First-principles data

CaCd<sub>2</sub>Cs<sub>2</sub>Se<sub>4</sub> (space group No. 12), (010) in-plane biaxial strain of -3%, no out-of-plane cell relaxation; DFT-r2SCAN; computed direct band gap: 2.037 eV
AuCs<sub>2</sub>I (space group No. 123); DFT-r2SCAN; effective mass of electrons: 0.46 m_e
As<sub>4</sub>BeCdSn<sub>2</sub> (space group No. 82); PET-OMAD-S (machine-learned potential); elastic modulus C<sub>44</sub>: 36.13 GPa; VRH Poisson's ratio: 0.293; polycrystalline P-wave velocity: 4.150 km/s; transverse wave speed c<sub>T</sub> in a polycrystalline solid: 2.245 km/s; Debye temperature from elastic constants: 255.9 K
CaI<sub>6</sub>RbSb (space group No. 149); PET-OMAD-S (machine-learned potential); G<sub>Hill</sub>: 3.55 GPa; isotropic Young's modulus in the Voigt–Reuss–Hill (VRH) scheme: 9.42 GPa; elastic modulus C<sub>11</sub>: 18.76 GPa; elastic modulus C<sub>12</sub>: 10.90 GPa; elastic modulus C<sub>13</sub>: 5.94 GPa; elastic modulus C<sub>33</sub>: 8.58 GPa
AuGaMgY (space group No. 216); DFT-r2SCAN; a-axis length: 6.879 Å; mass per unit volume: 7.753 g/cm³; average nearest-neighbor distance: 2.979 Å; minimum distance from Y to its nearest neighbors: 2.979 Å; longest Y–neighbour distance in the first coordination sphere: 2.979 Å
Cu<sub>2</sub>K<sub>2</sub>S<sub>4</sub>Th (space group No. 12), under 3 GPa; DFT-HSE06; a-axis length: 14.32 Å; lattice parameter b: 3.967 Å; c-axis length: 7.402 Å; mass per unit volume: 4.752 g/cm³; average nearest-neighbor distance: 2.579 Å; minimum distance from S to its nearest neighbors: 2.353 Å [experiment: Cu2K2S4Th (C2/m): a = 14.522, b = 4.026, c = 7.566 Å (on the paper's own axes)]
IrNb<sub>2</sub>Pd (space group No. 123); DFT-PBEsol; bulk elastic modulus: 240 GPa
AgBaIn<sub>2</sub>Zn (space group No. 107), lattice parameters set to BaMg<sub>2</sub>AgZn values; DFT-PBEsol; computed bandgap energy: 0.00 eV